Simulation summary

At the HSE06+D3(BJ) level, ReMoS<sub>3</sub>Te [#156] (at 3 GPa) shows a lowest optical phonon at the zone centre (negative if imaginary) of 41.58 cm⁻¹.

At the MACE-MPA-0 (machine-learned potential) level, La2Zn2I [P-6m2] shows an elastic constant C44 of 23.78 GPa, a Poisson's ratio (Hill average) of 0.282, a longitudinal speed of sound in a polycrystal of 3.370 km/s, a transverse speed of sound in a polycrystal of 1.856 km/s and an elastic Debye temperature of 200.3 K.

According to HSE06, CaYPd4Mg2 [P-6m2] (remark: doubtful: it includes the strain energy of another functional's geometry) has an energy of formation of -0.9 eV per atom.

According to PBEsol, Nb<sub>3</sub>Co<sub>2</sub>Cu [#164] (+2% strain along the [11-20] axis, no transverse cell relaxation) has a lowest optical phonon at the zone centre (negative if imaginary) of 105.5 cm⁻¹.

At the PBEsol level, Sc2HfN2 [R-3m] shows a Poisson's ratio (Hill average) of 0.334.

According to HSE03, In<sub>4</sub>NP<sub>2</sub>Sb [#115] has a density of states within about 0.2 eV of the Fermi level of 0.084 states/eV per atom, a shear modulus (Hill average) of 31.64 GPa, a Young's modulus (Hill average) of 82.55 GPa, an elastic constant C11 of 123.7 GPa, an elastic constant C12 of 38.77 GPa and an elastic constant C13 of 55.49 GPa.

At the r2SCAN level, KZrPO<sub>5</sub> [#15] shows a mean electron mass of 1.46 electron masses.

According to N12-SX, Ba3Sr3As2PBr3 [Cm] (+1.2% biaxial strain in the (010) plane) has a calculated band gap of 2.1 eV.

At the r2SCAN level, Ba<sub>2</sub>BiSbO<sub>6</sub> [#148] (+2% (0001) biaxial strain) shows an energy relative to the unstrained cell of 8.762 meV/atom and a mean in-plane stress, positive in tension of 4.405 GPa.

According to MACE-MPA-0 (machine-learned potential), Rh3CuAl2 [P4/mmm] has a bulk modulus of 190 GPa.

According to HSE06, YIr<sub>2</sub>Ga<sub>2</sub> [#139] has an energy of formation of -0.9 eV per atom.

According to r2SCAN, Ti<sub>4</sub>C [#141] has an energy of formation of -0.3 eV per atom.

At the LDA level, α-oxygen (O) (at 3 GPa) shows a net moment of 1.0 μB per atom.

According to optB88-vdW, Mg<sub>2</sub>MoWSe<sub>8</sub> [#5] (remark: doubtful: it includes the strain energy of another functional's geometry) has an energy of mixing from MgWSe4 and MgMoSe4 in the C2/c structure of 0.030 meV/atom.

According to r2SCAN, C54 RuAl<sub>2</sub> (-3% (001) biaxial strain) has an energy relative to the unstrained cell of 33.34 meV/atom and a mean in-plane stress, positive in tension of -13.86 GPa.

At the r2SCAN level, barium pyroarsenate [#74] shows an energy of formation of -1.9 eV per atom.

According to rMS-RPBEl, TiTaMnPt [F-43m] has a density of states within about 0.2 eV of the Fermi level of 1.101 states/eV per atom and a mean Fermi velocity of 3.110 10⁵ m/s.

According to PBEsol, BaSrMgIn [F-43m] has an elastic constant C44 of 24.48 GPa, a Drude plasma energy (mean over directions) of 3.711 eV, a resistivity times mean free path, ρλ (mean over directions) of 16.28 10⁻¹⁶ Ω m², a Poisson's ratio (Hill average) of 0.246, a longitudinal speed of sound in a polycrystal of 3.197 km/s and a transverse speed of sound in a polycrystal of 1.855 km/s.

At the r2SCAN level, chalcopyrite copper gallium sulfide (-1.5% (001) biaxial strain) (remark: without LO-TO splitting) shows a top optical phonon of 368 cm⁻¹. As measured, unstrained CuGaS2 (chalcopyrite, I-42d) has a highest zone-centre phonon of 372 cm⁻¹ (Raman spectroscopy).

According to r2SCAN, InBiO4 [P2/c] (+1.5% biaxial strain in the (001) plane) has a lowest optical phonon at the zone centre (negative if imaginary) of 105.5 cm⁻¹.

At the PBEsol level, ZrTaNb<sub>2</sub>Ge<sub>2</sub> [#99] shows a lowest optical phonon at the zone centre (negative if imaginary) of 81.46 cm⁻¹.

At the r2SCAN level, SrCu4P2 [R-3m] (on the lattice of BaCu4P2) (remark: without LO-TO splitting) shows a top optical phonon of 266 cm⁻¹.

According to LDA, NaAgLiRhH<sub>6</sub> [#216] (remark: doubtful: the cell and its end members may not have kept one structure) has an energy of mixing from Na2LiRhH6 and Ag2LiRhH6 in the Fm-3m structure of -11.45 meV/atom.

At the PBEsol level, Au2CrO2 [P-3m1] (+1% biaxial strain in the (0001) plane) (remark: doubtful: the k-mesh, or the interpolation on it, may be too coarse) shows a net moment of 0.5 μB per atom.

At the EAM (force field) level, Zr<sub>2</sub>PdAl<sub>3</sub> [#166] (remark: doubtful: it relaxed to a cell whose proportions differ from the given one's by over 8%) shows a bulk modulus of 122 GPa.

At the rigid-ion Morse (force field) level, zinc zirconate [#148] shows a volume of 12 Å³ per atom.

According to r2SCAN+SOC, V<sub>2</sub>IrC [#160] (-0.5% uniaxial deformation along [11-20]) has a density of states within about 0.2 eV of the Fermi level of 0.489 states/eV per atom and a mean Fermi velocity of 3.203 10⁵ m/s.

At the r2SCAN level, Ga<sub>4</sub>PAsSb<sub>2</sub> [#82] shows a density of 5.244 g/cm³, a mean distance to the nearest neighbour of 2.460 Å, a lattice constant a of 5.849 Å, a lattice constant c of 11.63 Å and a mean distance from the Ga site to its 4 nearest neighbours of 2.532 Å.

According to r2SCAN, titanium disulfide [#141] has a density of states within about 0.2 eV of the Fermi level of 0.101 states/eV per atom.

According to r2SCAN, ZrMn<sub>2</sub>O<sub>6</sub> [#162] (at 10 GPa) (remark: not the ground state) has a largest spin moment on one atom of 2.574 μB.

According to r2SCAN, Cu<sub>4</sub>Zn<sub>2</sub>Si<sub>2</sub>Se<sub>5</sub>S<sub>3</sub> [#1] (shear strain of +4.5% between the [001] and [100] directions) has a lowest optical phonon at the zone centre (negative if imaginary) of 54.65 cm⁻¹.

According to MN15-L, NiAl<sub>2</sub> [#65] has a density of states within about 0.2 eV of the Fermi level of 0.365 states/eV per atom.